Crystal, Symmetry, System, Theory, Remark, Result, observed
W2Mo2Co, Cm, "(010) face, 6.3 Å thick", HSE, -, total magnetic moment per atom 0.32 μB per atom, -
Co5Cu2, R-3m, "(11-20) surface, 4.9 Å film", r2SCAN+rVV10, doubtful: it includes the strain energy of another functional's geometry, surface energy 2.66 J/m², -
Pb3Sn2S3Se2, I4mm, -, HSE, -, E_form -0.49 eV/atom, -
V11Cr, Cmmm, "(010) face, 18.8 Å thick", r²SCAN, -, theoretical energy gap 0.00 eV, -
Rb2Ag4S3, C2/m, "Sb_{S} (site 3 of 3), 1 out of 12", SG4, -, theoretical energy separation between the highest filled and lowest empty states 0.000 eV, -
AgAl3, P4/nmm, "(100) surface, 10.1 Å film", LDA, -, N(E) within ~0.2 eV of E_F 0.418 states/eV per atom, -
Mn4RhCo3, I4/mmm, "neutral Co_{Rh}, supercell size: 32 atoms, reference: pure elements", SOGGA, doubtful: it includes the strain energy of another functional's geometry, ΔE_f 0.34 eV, -
Pt5PdCu6, P2/m, "Al_{Pt} (next to 8 Cu and 4 Pt), 1 out of 10", GAM, -, N(E) within ~0.4 eV of E_F 0.649 states/eV per atom, -
SrZn2Al5, Immm, "(100) surface, 10.4 Å film", r²SCAN, -, N(E) within ~0.2 eV of E_F 0.329 states/eV per atom, -
YCuF6, R-3, "neutral Y_{Cu}, supercell size: 32 atoms, reference: pure elements", SevenNet-l3i5 (machine-learned potential), -, ΔE_f -10.41 eV, -
TiNb7, I4/mmm, "Zr_{Nb} (site 1 of 3), 1 out of 28", v2-sregTM, -, N(E) within ~0.4 eV of E_F 1.534 states/eV per atom, -
Hf4O, R-3, "neutral Hf vacancy (14-fold site), 30-atom cell", GGA-PBEsol, doubtful, M_tot per cell 0.215 μ_B; highest spin moment of any atom 0.019 μ_B, -
FeCuIr4Al8, Pmmm, -, GGA-PBEsol, -, theoretical energy gap 0.00 eV, -
ScGa4Al3N8, Cm, "neutral Ga vacancy (site 4 of 4), 32-atom cell, from the pure elements", r²SCAN, -, ΔE_f 7.47 eV, -
Ir3Si, -, "film with its surfaces parallel to the (101) planes, ca. 11 Å thick, outermost iridium exchanged for ruthenium", GGA-PBEsol, -, N(E) within ~0.2 eV of E_F 0.809 states/eV per atom, -
MgSnZn2O4, Cm, -, HSE, doubtful, directional harmonic mean hole mass ⟨1/m_h*⟩⁻¹ 2.087 mₑ, -
Ba2BiTaO6, R-3, "Mo_{Bi}, 1 out of 4", r2SCAN+D3(BJ)-ATM, -, M_tot per cell 3 μ_B; highest spin moment of any atom 1.945 μ_B, -
NaLiTe, P4/nmm, -, GGA-PBEsol, -, cell volume per atom 24.4 Å³/atom, NaLiTe (Pnma): volume 25.07 Å³/atom (diffraction)
Bi3Sb2Se, C2/m, -, GGA-PBEsol, -, cell volume per atom 30.0 Å³/atom, -
MgTl2MnF6, Fm-3m, "S substituting for F, 1 in 18", r²SCAN, "doubtful: the moment doesn't fit the electron count, so bands are partly filled on this k-mesh", M_tot per cell 15 μ_B; highest spin moment of any atom 4.428 μ_B, -
M'-YTaO4, -, -, LDA, -, theoretical largest gap near E_F 4.007 eV; theoretical energy separation between the highest filled and lowest empty states 4.007 eV, "band gap 5.1 eV (powder, absorption edge and luminescence excitation)"
Cr3Si-type Nb3Rh, -, "Mo_{Rh}, 1 out of 8", r2SCAN+rVV10, doubtful, energy of substitution 1.16 eV, -
NbOBr2, C2, "free-standing 2D crystal, 1-layer slab", MACE-MPA-0+D3(BJ) (machine-learned potential), -, E_form -1.72 eV/atom, -
Ti6ZnSn, Pm-3, "neutral Zn vacancy, 32-atom cell, from the pure elements", PET-OMAD-S (machine-learned potential), -, ΔE_f 2.99 eV, -